compound, space group, system, expt., method, remark, result
TiHf3O8, "I-42m, #121", "neutral vacant oxygen site (3-fold site), 24-atom cell, from the pure elements", -, PBE, -, defect formation energy 5.95 eV
lithium orthoantimonate (Li3SbO4), "I4/mmm, #139", "(100) surface, 10.4 Å film", -, r2SCAN, -, "calculated direct gap Eg,dir 2.536 eV"
Li2NaN3O6, "Imm2, #44", -, -, PBEsol, doubtful: the cell and its end members may not have kept one structure, formation energy referenced to the Imm2 phases of NaNO2 and LiNO2 12.58 meV atom⁻¹
Zn2HgCdSe4, "Pm, #6", -, -, LDA, -, formation energy -0.50 eV/atom
rhodochrosite (MnCO3), R-3c, "neutral C vacancy, 40-atom cell", -, r2SCAN, doubtful, calculated largest energy gap near the Fermi level 1.192 eV
theta-alumina(001) surface, -, 16.5 Å film, -, PBE, -, average distance from each atom to its closest neighbor 1.792 Å; slab thickness d between the centres of the outermost atoms 15.48 Å; minimum interatomic distance 1.724 Å
Cd5SSe2Te2, R3m, -, -, PET-OMAD-S+D3(BJ) (machine-learned potential), -, "elastic constant C44 10.52 GPa; Poisson's ratio (Voigt–Reuss–Hill average) 0.382; speed of sound (longitudinal, polycrystalline) 3.459 km/s; transverse elastic wave velocity in the polycrystal 1.513 km/s; θD^el 166.1 K"
rutile iridium oxide, -, -, -, TPSS, -, DOS within ~0.4 eV of EF 0.478 states/eV per atom
AuCd-type IrMo(100) surface, -, 11.1 Å film, -, PBEsol, -, DOS within ~0.2 eV of EF 0.870 states/eV per atom
D03-ordered CoFe3, -, -, -, PBE, -, "DOS within ~0.4 eV of EF 0.650 states/eV per atom; spin polarization P close to the Fermi level -8.73 %; isotropic shear modulus μ (Hill approximation) 94.63 GPa; Hill Young's modulus EH 243.4 GPa; largest single-site spin moment (m_max) 2.608 μ_B; mixing enthalpy (reference states: Fe and Co, both in space group Im-3m) -64.70 meV atom⁻¹"
MoWS4, "P-6m2, #187", "neutral vacant sulfur site (next to 3 Mo), under -3% of biaxial strain in the (0001) plane, 24-atom cell", -, PBE+D3(BJ), -, mean outward displacement of first-shell atoms from the defect site -0.030 Å; maximum host-atom displacement 0.040 Å
InBi, P4/nmm, "(001) surface, 10.0 Å film", -, MACE-MPA-0 (machine-learned potential), -, specific surface energy 0.13 J m-2
magnesium metagermanate (MgGeO3), "C2/m, #12", "neutral germanium-on-magnesium antisite, 30-atom cell, from the pure elements", -, PBE+D3(BJ), doubtful: it includes the strain energy of another functional's geometry, defect formation energy 4.71 eV
PdPtSi2, "P21/m, #11", "indium on the silicon site (site 1 of 2), under -3% of biaxial strain in the (010) plane (on the ordered crystal's own axes), 1 in 16", -, PET-OMAD-S (machine-learned potential), -, energy of substitution 0.66 eV
bismuth antimonate (BiSbO4), "Cmmm, #65", "(010) surface, 11.2 Å film", -, PBE+D4, -, valence band maximum below the vacuum level 6.09 eV
calcium magnesium silicide (CaMgSi), "Pnma, #62", -, "a = 7.475, b = 4.427, c = 8.315 Å (296 K, diffraction, on the paper's own axes)", PBEsol, -, a-axis length 7.391 Å; b lattice parameter 4.406 Å; unit-cell parameter c 8.226 Å; ρ 2.293 g cm⁻³; average distance from each atom to its closest neighbor 2.838 Å; minimum interatomic distance 2.724 Å